Within DD-RSH-CAM, lead(II) oxide (PbO) (space group P2_12_12_1, #19) is found to have a calculated widest gap in the density of states around EF of 3.101 eV and a calculated energy of the lowest unoccupied state relative to the highest occupied state of 3.101 eV. In experiments on PbO (litharge (α, tetragonal), P4/nmm), the band gap is 1.9 eV. Within r²SCAN+rVV10, SrNi2As2O8 (space group R-3) is found to have a calculated widest gap in the density of states around EF of 2.742 eV and a calculated energy of the lowest unoccupied state relative to the highest occupied state of 2.742 eV. RbMg4Sb3 (space group P4/mmm) was studied in HISS, where its calculated widest gap in the density of states around EF equals 1.518 eV and its calculated energy of the lowest unoccupied state relative to the highest occupied state equals 1.518 eV. Bi-site Sb in bismuth oxytelluride (Bi2O2Te) (space group I4/mmm, #139) (5.56% Sb-doped) was studied in HSE, where its calculated widest gap in the density of states around EF equals 0.590 eV and its calculated energy of the lowest unoccupied state relative to the highest occupied state equals 0.590 eV. YScGa2N4 (space group P2/m, #10) was studied in GGA-PBEsol, where its calculated widest gap in the density of states around EF equals 1.351 eV and its calculated energy of the lowest unoccupied state relative to the highest occupied state equals 1.351 eV. alpha-V2O5 (space group Pmmn) was studied in HSE (remark: doubtful: it relaxed to a cell whose proportions differ from the given one's by over 8%), where its calculated widest gap in the density of states around EF equals 3.730 eV and its calculated energy of the lowest unoccupied state relative to the highest occupied state equals 3.730 eV. Experiment gives it an optical gap of 2.11 eV (orthorhombic Pmmn, powder, 300 K, UV-vis diffuse reflectance). A neutral Br vacancy (site 2 of 2) in Na2AgSbBr6 (space group R3, #146) (calculated in a cell of 30 atoms) was studied in r²SCAN50, where its calculated widest gap in the density of states around EF equals 4.087 eV, its calculated energy of the lowest unoccupied state relative to the highest occupied state equals 4.087 eV, its net magnetic moment of the simulation cell (spin only) equals 1 μ_B and its maximum spin magnetic moment on a single atom equals 0.449 μ_B. Neutral In on the Al site in Li2InAlSe4 (space group I-42m, #121) (calculated in a cell of 40 atoms) was studied in HSE, where its calculated widest gap in the density of states around EF equals 2.555 eV and its calculated energy of the lowest unoccupied state relative to the highest occupied state equals 2.555 eV. Within r²SCAN, β-CsBiS2 (space group P21/c) is found to have a calculated widest gap in the density of states around EF of 1.881 eV and a calculated energy of the lowest unoccupied state relative to the highest occupied state of 1.881 eV. Experimentally, it has a band gap of 1.43 eV (β, CsSbS2 type). A neutral O vacancy (site 1 of 5) in CrPO5 (space group Cc) (28-atom cell) was studied in DD-r²SCANH, where its calculated widest gap in the density of states around EF equals 2.117 eV, its calculated energy of the lowest unoccupied state relative to the highest occupied state equals 2.117 eV, its net magnetic moment of the simulation cell (spin only) equals 6 μ_B and its maximum spin magnetic moment on a single atom equals 2.407 μ_B. A neutral P vacancy (next to 4 Al) in In2Al5P2As5 (space group Cm, #8) (calculated in a cell of 42 atoms) was studied in HSE (remark: doubtful: the run may have ended in a false, metastable or unconverged electronic or spin state), where its calculated widest gap in the density of states around EF equals 0.811 eV, its calculated energy of the lowest unoccupied state relative to the highest occupied state equals 0.000 eV, its net magnetic moment of the simulation cell (spin only) equals 0.500 μ_B and its maximum spin magnetic moment on a single atom equals 0.059 μ_B. A neutral Sb vacancy (site 1 of 4) in In2AlPSb2 (space group Cm, #8) (calculated in a cell of 36 atoms) was studied in HSE, where its calculated widest gap in the density of states around EF equals 0.525 eV and its calculated energy of the lowest unoccupied state relative to the highest occupied state equals 0.000 eV. Neutral As on the P site (next to 3 Al and 1 In) in In4Al4P3As5 (space group Cm, #8) (calculated in a cell of 32 atoms) was studied in PBEsol+D3(BJ), where its calculated widest gap in the density of states around EF equals 0.807 eV and its calculated energy of the lowest unoccupied state relative to the highest occupied state equals 0.807 eV. Within HSE, a neutral S vacancy (site 3 of 3) in TiSn3S4Te4 (space group Cm) (24-atom cell) is found to have a calculated widest gap in the density of states around EF of 0.390 eV and a calculated energy of the lowest unoccupied state relative to the highest occupied state of 0.390 eV. K4H2ClBr (space group P2/m, #10) was studied in r²SCAN+D3(BJ)-ATM, where its calculated widest gap in the density of states around EF equals 4.130 eV and its calculated energy of the lowest unoccupied state relative to the highest occupied state equals 4.130 eV. Within HISS, Cr3Mn3O8 (space group C2/m, #12) (remark: not the ground state) is found to have a calculated widest gap in the density of states around EF of 3.105 eV, a calculated energy of the lowest unoccupied state relative to the highest occupied state of 3.105 eV and a maximum spin magnetic moment on a single atom of 4.274 μ_B. Cu2ZnGeS2Se2 (space group Fmm2, #42) was studied in HSE, where its calculated widest gap in the density of states around EF equals 1.200 eV and its calculated energy of the lowest unoccupied state relative to the highest occupied state equals 1.200 eV. Experimentally, Cu2ZnGeS2Se2 (alloy, I-4) has a band gap of 1.69 eV (film, external quantum efficiency edge). Within AK13, a neutral F interstitial in AgF (space group P63/mmc) (36-atom cell) is found to have a calculated widest gap in the density of states around EF of 1.304 eV and a calculated energy of the lowest unoccupied state relative to the highest occupied state of 0.000 eV. In the lab, undoped AgF (Fm-3m) shows a band gap of 2.8 eV. Within HSE, S-site I in HgTl4S2 (space group P-1, #2) (substituted fraction x = 1/10) is found to have a calculated widest gap in the density of states around EF of 0.989 eV and a calculated energy of the lowest unoccupied state relative to the highest occupied state of 0.000 eV. Within rVV10, Br-site Se in NbOCl2Br (space group C2, #5) (substituted fraction x = 1/6) is found to have a calculated widest gap in the density of states around EF of 1.093 eV and a calculated energy of the lowest unoccupied state relative to the highest occupied state of 0.270 eV. Within DD-PBE0, Si-site Ge in strontium metasilicate (SrSiO3) (space group Pna2_1, #33) (substituted fraction x = 1/8) is found to have a calculated widest gap in the density of states around EF of 8.258 eV and a calculated energy of the lowest unoccupied state relative to the highest occupied state of 8.258 eV. Ta-site Li in beta-TaNO (substituted fraction x = 1/8) was studied in DD-PBE0, where its calculated widest gap in the density of states around EF equals 2.587 eV and its calculated energy of the lowest unoccupied state relative to the highest occupied state equals 2.587 eV. Measurements on undoped TaNO (P21/c) find a band gap of 2.25 eV (powder, optical). A neutral Se self-interstitial in K3BiAs6Se12 (space group P-3, #147) (calculated in a cell of 44 atoms) was studied in GGA-PBEsol, where its calculated widest gap in the density of states around EF equals 1.190 eV and its calculated energy of the lowest unoccupied state relative to the highest occupied state equals 1.190 eV. Within vdW-DF-cx, a neutral Se-on-Te antisite (site 2 of 3) in Zn6S2SeTe3 (space group Cm) (36-atom cell) is found to have a calculated widest gap in the density of states around EF of 0.813 eV and a calculated energy of the lowest unoccupied state relative to the highest occupied state of 0.813 eV. Within WC, Pb-site In (site 3 of 3) in Pb5CdS6 (space group C2/m, #12) (substituted fraction x = 1/15) is found to have a calculated widest gap in the density of states around EF of 0.413 eV and a calculated energy of the lowest unoccupied state relative to the highest occupied state of 0.000 eV. Within r²SCAN, a neutral O vacancy (next to 4 Mg and 2 Zn) in Mg3ZnO4 (space group C2/c, #15) (calculated in a cell of 32 atoms) is found to have a calculated widest gap in the density of states around EF of 2.771 eV and a calculated energy of the lowest unoccupied state relative to the highest occupied state of 2.771 eV. Within HSE, a neutral S vacancy (5-fold site) in RbLiCdS2 (space group C2/m, #12) (calculated in a cell of 30 atoms) is found to have a calculated widest gap in the density of states around EF of 2.112 eV and a calculated energy of the lowest unoccupied state relative to the highest occupied state of 2.112 eV. Sc-site Sn (4-fold site) in Sc3Al3N2O6 (space group C2/m, #12) (substituted fraction x = 1/6) was studied in HSE, where its calculated widest gap in the density of states around EF equals 0.885 eV, its calculated energy of the lowest unoccupied state relative to the highest occupied state equals 0.479 eV, its net magnetic moment of the simulation cell (spin only) equals 1 μ_B and its maximum spin magnetic moment on a single atom equals 0.277 μ_B. Cl-site Br in a sheet of TaGaOCl4 (substituted fraction x = 1/16) was studied in HSE, where its calculated widest gap in the density of states around EF equals 2.898 eV and its calculated energy of the lowest unoccupied state relative to the highest occupied state equals 2.898 eV. MgCd3SeTe3 (space group Amm2, #38) was studied in r²SCAN+D3(BJ), where its calculated widest gap in the density of states around EF equals 1.224 eV and its calculated energy of the lowest unoccupied state relative to the highest occupied state equals 1.224 eV. Within HSE, As-site Sb in InGa2AlAs4 (space group I-42m, #121) (substituted fraction x = 1/16) is found to have a calculated widest gap in the density of states around EF of 1.177 eV and a calculated energy of the lowest unoccupied state relative to the highest occupied state of 1.177 eV. Within DD-RSH-CAM, Pb4S3Te (space group Amm2, #38) is found to have a calculated widest gap in the density of states around EF of 0.630 eV and a calculated energy of the lowest unoccupied state relative to the highest occupied state of 0.630 eV.